First-principles data

cubic Cu₄RhCa (space group F4̄3m, No. 216), constrained to the CaAgCu₄ lattice / DFT-r2SCAN / electron-phonon coupling strength λ 0.349 / electron mean free path at 300 K 4.793 nm
orthorhombic Ag₂GeTe₂S (space group Cmc2₁, No. 36) / MACE-MPA-0 (machine-learned potential) / average volume per atom 29.0 A^3/atom
wurtzite ZnTe (space group P6₃mc, No. 186), P = 2 GPa / DFT-HSE06 / calculated smallest valence-to-conduction band gap at the same k-point 2.448 eV [expt.: ZnTe (P63mc): band gap = 2.3 eV (nanostructure, micro-photoluminescence of single nanowires at room temperature)]
Au4Ag (space group C2/m) / r2SCAN+rVV10+SOC / average volume per atom 17.0 A^3/atom
tetragonal Ag₂Mg₂Ca (space group I4/mmm, No. 139) / DFT-HSE06 / lowest Γ-point phonon frequency excluding acoustic modes (imaginary reported as negative) 78.45 cm-1
orthorhombic Sn₂WNb₃ (space group Amm2, No. 38) / optB86b-vdW / electronic DOS in a window of about ±0.2 eV centered on the Fermi energy 0.536 states/eV per atom
rhombohedral Na₄SSe (space group R3̄m, No. 166) / DFT-PBEsol / average volume per atom 24.3 A^3/atom
CdSn3Te4 (space group P4/mmm) / DFT-r2SCAN / calculated band gap 0.00 eV [expt.: CdSn3Te4 (rock salt, Fm-3m): optical gap = 0.8 eV (film, direct, optical transmittance)]
trigonal Sn₄Cd₂Se₅Te (space group P3m1, No. 156) / DFT-PBEsol / formation energy per atom -0.41 eV/atom
LaNi4In (space group F-43m) / DFT-HSE06 / Poisson's ratio (Voigt–Reuss–Hill average) 0.379 / polycrystalline P-wave velocity 4.359 km s⁻¹ / polycrystalline transverse sound velocity 1.926 km s⁻¹ / θD from the mean sound velocity 261.4 K
triclinic Hf₂Zn₂SO₅ (space group P1, No. 1) / DFT-PBEsol / G_VRH 61.24 GPa / Young's modulus E in the Hill approximation 163.9 GPa / maximum zone-centre vibrational frequency of the computational cell 715.1 cm-1 / enthalpy of mixing ΔH_mix from the R3c end members ZnHfO₃ and ZnHfS₃ 27.31 meV atom⁻¹ / Poisson's ratio (Voigt–Reuss–Hill average) 0.338 / polycrystalline P-wave velocity 5.670 km s⁻¹
triclinic K₂SeSO₈ (space group P1, No. 1) / DFT-r2SCAN (remark: doubtful: two programs disagree under PBEsol) / b 5.769 angstrom
CsMg2Zn2As3 (space group Pmmm) / PET-OMAD-S+D3(BJ) (machine-learned potential) / lowest Γ-point phonon frequency excluding acoustic modes (imaginary reported as negative) 52.35 cm-1
In2GaNAs2 (space group Imm2) / PET-OMAD-S (machine-learned potential) / θD from the mean sound velocity 276.9 K
Be2Zn3S5 (space group R3m) / DFT-PBEsol / CBM effective mass 0.42 mₑ
trigonal Mg₂SiO₄ (space group P3̄m1, No. 164), biaxial ε∥ = +2%, (0001) plane / HSE06+BSE / Eb (lowest direct exciton) 0.734 eV / refractive index at 589 nm including excitonic effects 1.718 [expt.: unstrained Mg2SiO4 (orthorhombic, Pnma): refractive index = 1.65 (at 589 nm)]
zinc-blende SiGe, [110] axis strained uniaxially by +1% / MS0 / strain-induced change in total energy 0.943 meV atom⁻¹ / uniaxial stress (+ tensile, − compressive) 1.530 GPa
rhombohedral Ru₃WSi₄ (space group R3, No. 146), +2.25% shear deformation between [112̄0] and [11̄00] / GAM / electronic DOS in a window of about ±0.2 eV centered on the Fermi energy 0.535 states/eV per atom / strain-induced change in total energy 3.120 meV atom⁻¹ / shear stress 3.443 GPa
triclinic AsOF (space group P1̄, No. 2) / PBEsol+D3 / average volume per atom 14.0 A^3/atom
Sc2NiAs (space group Amm2) / DFT-HSE06 / electronic DOS in a window of about ±0.2 eV centered on the Fermi energy 0.366 states/eV per atom / ⟨vF⟩ 4.122 10⁵ m/s / G_VRH 68.37 GPa / Young's modulus E in the Hill approximation 170.1 GPa / Poisson's ratio (Voigt–Reuss–Hill average) 0.244 / polycrystalline P-wave velocity 6.195 km s⁻¹
tetragonal Zn₂AuMg (space group P4/mmm, No. 123) / MS2 / electronic DOS in a window of about ±0.2 eV centered on the Fermi energy 0.289 states/eV per atom / ⟨vF⟩ 11.84 10⁵ m/s
cubic InRuSr₂O₆ (space group Fm3̄m, No. 225) / DFT-r2SCAN (remark: not the ground state) / D_calc 6.147 g/cm^3 / nearest-neighbor distance averaged over all atoms 2.136 angstrom / a-axis lattice constant 8.074 angstrom / mean distance between the indium site and the 6 closest atoms 2.102 angstrom
hexagonal Al₃Ga₂PtSc₃ (space group P6̄2m, No. 189) / DFT-r2SCAN / average volume per atom 17.6 A^3/atom
monoclinic SrH₂PbO₂BrCl (space group Cm, No. 8) / rMS-RPBEl (remark: doubtful) / CBM effective mass 0.97 mₑ